half-Heusler ZrPdSn by DFT (r2SCAN) -> a 6.361 Å, volumetric mass density 8.162 g cm⁻³, ⟨d_NN⟩ 2.755 Å, minimum nearest-neighbour distance for Pd 2.755 Å [measured: a = 6.321 Å (diffraction), density 8.32 g/cm³ (AgAsMg type, powder, X-ray density)]
Cs2CaCd2S4 (C2/m), +2.4% strain applied along the [100] axis by DFT (r2SCAN) -> a 16.44 Å, length of lattice vector b 4.213 Å, lattice parameter c 8.121 Å, volumetric mass density 4.095 g cm⁻³, ⟨d_NN⟩ 2.791 Å, d_min(Cd–first shell) 2.476 Å